With GAM, we obtain for Ti6VRh5 in Cmmm a density of electronic states g(E) within roughly 0.4 eV on either side of the Fermi level of 0.969 states/eV per atom.

With r²SCAN, we obtain for substitutional Si on the Ge site (site 2 of 3) in orthorhombic InPd₃Sr₂Ge₄ in C222 (on 1 of 12 sublattice sites) a density of electronic states g(E) within roughly 0.4 eV on either side of the Fermi level of 0.398 states/eV per atom.

With optB88-vdW, we obtain for a (110) film of ScAu (about 14 Å thick, with Mn for the outermost Sc) a computed energy gap of 0.00 eV.

With PET-OMat-S (machine-learned potential), we obtain for a neutral C-on-Ga antisite defect in hexagonal Ga₂Ti₆C in P6̄2m (relative to the pure elements, supercell of 27 atoms) an E_form of 1.15 eV.

With N12, we obtain for substitutional Bi on the Mo site (next to 6 Se) in a sheet of Mo₂NbSe₄Te₂ (on 1 of 6 sublattice sites) a density of electronic states g(E) within roughly 0.4 eV on either side of the Fermi level of 0.541 states/eV per atom.

With GGA-PBEsol, we obtain for substitutional Cl on the Te site in orthorhombic ordered PbSe₀.₅Te₀.₅ in Pmn2₁ (on 1 of 8 sublattice sites) an a of 4.411 Å, a unit-cell edge length b of 12.57 Å, a c-axis lattice parameter of 4.436 Å, an average nearest-neighbor distance at the 6-coordinate dopant site of 3.180 Å and a ΔV_atom/V_atom of -0.859 %.

Calculations on monoclinic TeS in C2 with PET-OMAD-S+D3(BJ) (machine-learned potential) (remark: doubtful: it relaxed to a cell whose proportions differ from the given one's by over 8%) yield a VRH shear modulus G of 16.53 GPa, a VRH-averaged elastic modulus E of 42.53 GPa and a Poisson's ratio ν_H in the Hill approximation of 0.286.

With HISS, we obtain for rhombohedral RhRu₅ in R32 a computed energy gap of 0.00 eV.

With MACE-MPA-0 (machine-learned potential), we obtain for substitutional Ag on the Cu site in cubic CuPdYLa in F4̄3m (on 1 of 8 sublattice sites) a substitutional energy of -0.20 eV.

With vdW-DF, we obtain for rhombohedral SnPd₂Ti₂ in R3̄m a magnetic moment of 0.34 μB per atom.

With HSE, we obtain for cubic Co₁₅InMn₈Si₈ in F4̄3m a density of electronic states g(E) within roughly 0.4 eV on either side of the Fermi level of 0.182 states/eV per atom, a spin polarization ratio near the Fermi energy of 63.44 % and a largest on-site spin moment of 3.590 Bohr magnetons.

Calculations on rhombohedral HoKS₂ in R3̄m with r²SCAN (remark: not the ground state) yield a magnetic moment of 1.00 μB per atom.

With r²SCAN, we obtain for a neutral Mn-on-Hf antisite in HfNbMn2 in Fm-3m (32-atom cell) a density of electronic states g(E) within roughly 0.4 eV on either side of the Fermi level of 0.761 states/eV per atom, a spin polarization ratio near the Fermi energy of -54.83 % and a largest on-site spin moment of 3.854 Bohr magnetons.

Calculations on the (100) surface of LaRuGe in P4/nmm (17.2 Å film) with r²SCAN yield a density of electronic states g(E) within roughly 0.2 eV on either side of the Fermi level of 0.740 states/eV per atom.

Calculations on orthorhombic Pd₂Ni₂PtZr in Imm2 with HSE yield a computed energy gap of 0.00 eV.

With HSE, we obtain for monoclinic PdCuNa₂K₂S₄ in Cm a density of electronic states g(E) within roughly 0.4 eV on either side of the Fermi level of 0.182 states/eV per atom.

Calculations on a neutral W vacancy (site 2 of 3) in orthorhombic W₃TaS₂Se₆ in Pmm2 (24-atom host supercell) with vdW-DF2 yield a density of electronic states g(E) within roughly 0.4 eV on either side of the Fermi level of 0.291 states/eV per atom.

With r²SCAN, we obtain for Zr4ZnC2Bi in P-6m2 a density of electronic states g(E) within roughly 0.4 eV on either side of the Fermi level of 0.532 states/eV per atom.

Calculations on substitutional Na on the vanadium site in tetragonal IrV (on 1 of 16 sublattice sites) with GGA-PBEsol (remark: doubtful: the average over energy may be far from the value at the Fermi level itself, and can even change the other way) yield a density of electronic states g(E) within roughly 0.4 eV on either side of the Fermi level of 1.058 states/eV per atom.

Calculations on hexagonal Ni₃SrGe₂ in P6₃/mmc with r²SCAN yield a ΔH_f of -0.46 eV/atom.

Calculations on monoclinic ordered Sc₂Hf₀.₅Ti₁.₅Ir₃ in Cm with GGA-PBEsol yield a ΔH_f of -0.84 eV/atom.

Calculations on monoclinic TbH₂O₂Cl in P2₁/m with HSE (remark: not the ground state) yield a largest on-site spin moment of 5.892 Bohr magnetons.

Calculations on N substituting for O (site 1 of 4) in Ba2Ta5O9 in P4/mmm (1 in 18) with DFT-LDA yield a density of electronic states g(E) within roughly 0.4 eV on either side of the Fermi level of 0.182 states/eV per atom.

Calculations on tetragonal Al₆Co₆Nb₂WTa in I4mm with WC yield a magnetic moment of 0.13 μB per atom.

Calculations on GeSeTe in I212121 with GW (G₀W₀@r2SCAN) yield a computed energy gap of 1.13 eV.

With r²SCAN, we obtain for substitutional Mg on the Ca site (8-fold site) in tetragonal GaIr₂Ca₂Si in P4mm (on 1 of 8 sublattice sites) an a of 4.180 Å, a c-axis lattice parameter of 6.879 Å, an average nearest-neighbor distance at the 8-coordinate dopant site of 2.924 Å and a ΔV_atom/V_atom of -1.591 %.

Calculations on the cubic MoNb₂Ti(110) surface in Fm3̄m (4.5 Å thin film) with HISS (remark: doubtful: it includes the strain energy of another functional's geometry) yield a surface formation energy of 2.45 J/m^2.

Calculations on the tetragonal Pd₂Pt₃(110) surface in I4/mmm (5.8 Å thin film) with GGA-PBEsol yield a density of electronic states g(E) within roughly 0.2 eV on either side of the Fermi level of 1.907 states/eV per atom.

Calculations on substitutional Pd on the Te site in β-tellurium(VI) oxide (on 1 of 8 sublattice sites) with DD-RSH-CAM (remark: doubtful) yield a computed largest energy gap near the Fermi level of 1.167 eV. In the lab, undoped TeO3 (R-3c) shows an optical gap of 3.1 eV (at an unstated temperature, by diffuse reflectance).

With r²SCAN, we obtain for monoclinic CuAg in P2₁/m an a of 6.826 Å, a unit-cell edge length b of 2.807 Å, a c-axis lattice parameter of 6.914 Å, a density of 9.845 g cm⁻³, a mean nearest-neighbour distance of 2.580 Å and a lattice angle β of the conventional cell of 119.2 deg. In experiments on CuAg (amorphous), the density is 9.75 g/cm³ (metallic glass).

With r²SCAN, we obtain for monoclinic Mn₂MoSi in C2/m a density of 8.186 g cm⁻³, a mean nearest-neighbour distance of 2.489 Å and a Mo–neighbour distance averaged over the 8 closest atoms of 2.489 Å.

Calculations on the monoclinic NiNbZrP(010) surface in P2₁/m (8.9 Å thin film) with TM yield a density of electronic states g(E) within roughly 0.2 eV on either side of the Fermi level of 0.980 states/eV per atom.